DFT results

crystal & space group & case & experiment & method & remark & result \\
\hline
CoEu$_{2}$O$_{14}$S$_{2}$Te$_{2}$ & P$\bar{1}$ & Cl$_{O}$ (site 7 of 7), 1 out of 28 & - & r2SCAN & doubtful & cell spin magnetic moment 31.83 μB; highest spin magnetic moment among all atomic sites 6.303 μB \\
K$_{2}$NaNbSe$_{4}$ & - & thin film exposing the (100) face, film thickness ~12 Å, plane indexed on the ordered lattice & - & LDA & - & electron affinity χ 4.23 eV \\
YRh3P & I4mm & (100) surface, 7.9 Å film & - & vdW-DF-C09 & doubtful: it includes the strain energy of another functional's geometry & surface formation energy 2.16 J m⁻² \\
Mg$_{5}$Sc$_{3}$ & Cmmm & - & - & HSE06 & - & electronic density of states near the Fermi level (within about 0.4 eV) 0.625 states/eV per atom \\
B$_{2}$O$_{6}$U & C2/c & two-dimensional crystal, layer count 1 & - & rVV10 & - & harmonic mean of the directional hole effective masses 4.813 m₀ \\
LiNaRaSe$_{4}$Sn & I$\bar{4}$ & - & - & HSE06 & - & enthalpy of formation -1.28 eV per atom \\
CHfSZr & P$\bar{3}$m1 & Va$_{S}^{0}$, 32-atom supercell, referenced to the pure elements & - & rev-vdW-DF2 & doubtful: it includes the strain energy of another functional's geometry & formation energy 4.72 eV \\
HfTiS4 & P21 & (100) surface, 5.8 Å film & - & HSE06 & - & average nearest-neighbor distance 2.391 Å; film thickness (nucleus to nucleus) 3.316 Å; smallest interatomic separation 2.308 Å \\
BiSbSe2Te & P21/m & - & - & LAK & - & CBM effective mass 0.17 m₀ \\
Al$_{2}$Se$_{4}$Zn(101) slab & I$\bar{4}$2m & d$_{slab}$ = 14.6 Å & - & vdW-DF2 & doubtful: it includes the strain energy of another functional's geometry & surface formation energy 0.57 J m⁻² \\
RuSc$_{2}$Zn$_{4}$(100) slab & P4/nmm & d$_{slab}$ = 6.7 Å & - & r2SCAN & - & electronic density of states near the Fermi level (within about 0.2 eV) 0.439 states/eV per atom \\
Ge$_{2}$Pt & Pnnm & - & - & r2SCAN & - & enthalpy of formation -0.32 eV per atom \\
PdPt3CaB & #191 & In atom occupying a Pd lattice site, 1-in-6 replacement & - & PET-OMAD-S (machine-learned potential) & - & substitution energy -0.92 eV \\
In$_{3}$Mn$_{2}$ & P4/m & - & - & AM05 & not the ground state; doubtful: it includes the strain energy of another functional's geometry & enthalpy of formation 0.37 eV per atom \\
Ag$_{3}$Pt & Pm$\bar{3}$m & Sb$_{Pt}$, 1 out of 8 & - & PBEsol & - & substitution energy -0.28 eV \\
Ba$_{2}$MnO$_{6}$Po & Fm$\bar{3}$m & Mn$_{Po}^{0}$, 40-atom supercell, referenced to the pure elements & - & PBEsol & not the ground state & formation energy -0.72 eV \\
NaLiBe2As2 & P-3m1 & (11-20) surface, 5.7 Å film & - & HSE06 & - & ionization potential 4.98 eV \\
B$_{2}$Cd$_{2}$O$_{5}$ & P$\bar{1}$ & Cu$_{Cd}$ (site 2 of 2), 1 out of 8 & - & r2SCAN+D4 & - & cell spin magnetic moment 1 μB; highest spin magnetic moment among all atomic sites 0.725 μB \\
PdTi(110) slab & P4/mmm & d$_{slab}$ = 21.7 Å & - & rev-vdW-DF2 & doubtful: it includes the strain energy of another functional's geometry & surface formation energy 2.12 J m⁻² \\
Hf$_{2}$N$_{3}$Zn$_{3}$Zr$_{16}$ & P1 & dopant pair: middle & - & PBEsol & - & electronic density of states near the Fermi level (within about 0.4 eV) 0.846 states/eV per atom; pairwise interaction energy ΔE$_{int}$ (positive = repulsive) 0.068 eV \\
O$_{3}$SnZr & P4mm & - & - & TASK & - & harmonic mean of the directional hole effective masses 0.562 m₀ \\
Nb8RhCo2Sb4 & I-42m & neutral Rh-on-Nb antisite, 30-atom cell & - & PBEsol & - & electronic density of states near the Fermi level (within about 0.4 eV) 0.762 states/eV per atom \\
H$_{2}$LiN & C2/c & - & H2LiN (I-4): volume = 8.13 Å³/atom (diffraction) & PET-OMAD-S+D3(BJ) (machine-learned potential) & - & V/N 7.5 Å³ per atom \\
InAlSe2 & P-1 & (010) surface, 20.2 Å film & - & HSE06 & - & electron affinity χ 4.01 eV \\